Calculated properties

Formula, Space group, System, Theory, Remark, Result, experiment
beta-zirconium monosilicide, "Cmcm, no. 63", biaxially strained by +3% in the (010) plane, r2SCAN, -, frequency of the lowest Γ-point optical mode (negative values denote imaginary frequencies) 136.4 cm-1, -
tetragonal MnFeCoNi, "I-4m2, no. 119", -, MEAM (force field), -, ω_max(Γ) of the simulation cell 287.2 cm-1; Mn2CoNi–Fe2CoNi mixing energy (I-4m2 endmembers as reference) -7.979 meV/atom, -
Ag2Zn3, R-3m, -, r2SCAN, -, V/N 15.2 Å³ per atom, -
monoclinic SnHg4Se2Te3, "Cm, no. 8", -, PBEsol, -, bulk modulus B0 50 GPa, -
trigonal RbScHgBr6, "P312, no. 149", -, r2SCAN, -, heat of formation -1.62 eV/atom, -
Y2Co2In, Immm, -, WC, -, average DOS within approximately ±0.4 eV of the Fermi level 0.961 states/eV per atom; spin polarization near the Fermi level -8.37 %; highest spin moment of any atom 0.359 Bohr magnetons, -
cubic Cd3In, "Pm-3m, no. 221", -, HSE06, -, average DOS within approximately ±0.2 eV of the Fermi level 0.279 states/eV per atom; average Fermi velocity 15.10 10⁵ m/s, -
monoclinic OsRuSe4, "P2_1/c, no. 14", -, r2SCAN, -, aggregate shear-wave velocity VS 3.417 km/s; ΘD (elastic) 431.3 K, -
tetragonal LaPtGe3, "I4mm, no. 107", -, PBEsol, -, frequency of the lowest Γ-point optical mode (negative values denote imaginary frequencies) 78.26 cm-1; phonon-limited basal-plane resistivity at 300 K 14.50 micro-ohm cm; phonon-limited resistivity along the c axis at 300 K 40.21 micro-ohm cm; electron-phonon coupling constant λ 0.326; mean free path of electrons at 300 K 11.05 nm, -
tetragonal Rh2NiSb, "I4/mmm, no. 139", -, HISS, -, V/N 14.3 Å³ per atom, -
2H-WSe2, P63/mmc, +2.25% biaxial strain in the (0001) plane, GFN1-xTB (tight binding), without LO-TO splitting, highest phonon wavenumber at q = 0 (without LO–TO splitting) 302 cm-1, unstrained WSe2 (P63/mmc): highest zone-centre phonon 310 cm⁻¹ (resonant Raman scattering)
cubic Mg2GeSe4, "Fd-3m, no. 227", P = 4.5 GPa, PBE0, -, V/N 21.4 Å³ per atom, -